First-principles data

compound, symmetry, case, functional, remark, atomic volume [Å³ per atom], measured
RhSn2, #62, -, PBEsol, -, 20, RhSn2 (I4/mcm): volume = 19.37 Å³/atom (diffraction)
ScTiCu4In2, I4mm, -, r2SCAN, -, 16, -
Sc2Ni9Ga, P4/mmm, -2.4% biaxial strain in the (001) plane, MACE-MPA-0 (machine-learned potential), -, 12, -
BaCaSeTe, #160, -, HSE06, -, 34, -
C3H5N5, #14, under an applied pressure of 4 GPa, PET-OMat-S+D3(BJ) (machine-learned potential), -, 8, "C3H5N5 (P21/c) at ambient pressure: volume = 9.01 Å³/atom (298 K, diffraction)"
Ru4NiCu3Al8, #38, (010) in-plane biaxial strain of -1%, PBEsol, -, 13, -
C6H8N2, #14, under an applied pressure of 6 GPa, r2SCAN+D3(BJ), -, 7, "C6H8N2 (P21/c) at ambient pressure: volume = 9.28 Å³/atom (183 K, diffraction)"
Ta2IrAl5, #12, -, PET-OMat-S (machine-learned potential), -, 16, -
YSb2O4Cl, P4/mmm, -, LAK, -, 16, -
ordered Cd0.6Hg0.4S, #44, -, PBEsol, -, 25, -
Pd4AuCuSn4, #6, +1.2% strain applied along the [010] axis, PET-OMat-S (machine-learned potential), -, 20, -
C4H10F4SnS2, #14, -, r2SCAN+rVV10+SOC, -, 10, -
Sn2Te2Se, #36, -0.75% strain applied along the [100] axis, PBEsol, -, 29, -
Ag2InF5, #63, (010) in-plane biaxial strain of -0.5%, SevenNet-0+D3(BJ) (machine-learned potential), -, 18, -
C4F12O5Sb2, #15, under an applied pressure of 3 GPa, rVV10, -, 12, C4F12O5Sb2 (C2/c) at ambient pressure: volume = 14.76 Å³/atom (diffraction)
V3Mn2ReCo3Pt3, #2, (100) in-plane biaxial strain of -1.5%, r2SCAN, doubtful, 13, -
ordered Ga4.5In1.5N, #164, -, PBEsol, -, 18, -
weberite-type Gd3NbO7, #20, -, PBEsol, -, 14, -
IrNi3Cu3, #107, -, MACE-MPA-0 (machine-learned potential), -, 12, -
TiNbN2, #123, (001) in-plane biaxial strain of -0.8%, LDA, -, 10, -
wadsleyite-type zinc orthosilicate, -, -, PBEsol, -, 10, volume = 9.90 Å³/atom (diffraction)
CoTi2Te4, C2/m, -, r2SCAN, -, 22, -
Pb4Zn2Se5Te, #156, -, r2SCAN, -, 33, -
keatite (silicon(IV) oxide), -, -1.5% strain applied along the [001] axis, CHGNet 0.3.0 (machine-learned potential), -, 15, unstrained SiO2 (P41212): volume = 13.34 Å³/atom (diffraction)
CsLaSTe, #160, (0001) in-plane biaxial strain of -3.6%, N12, -, 35, -
NbTa, Cmmm, -, PBEsol, -, 18, -
Zn4O3S, #121, +0.8% strain applied along the [110] axis, PET-OMat-S (machine-learned potential), -, 14, -
cadmium aluminum oxide (CdAl2O4), #11, (001) in-plane biaxial strain of +2%, PET-MAD-S 1.6 (machine-learned potential), -, 11, -
SrY2H8, #123, -, r2SCAN, -, 15, -
InGaAl6P8, Cm, -, SevenNet-l3i5+D3(BJ) (machine-learned potential), -, 21, -
Ti2Nb2Si3, #166, -, OFR2, -, 17, -
BeCdSe2, #122, -, PBEsol, -, 22, -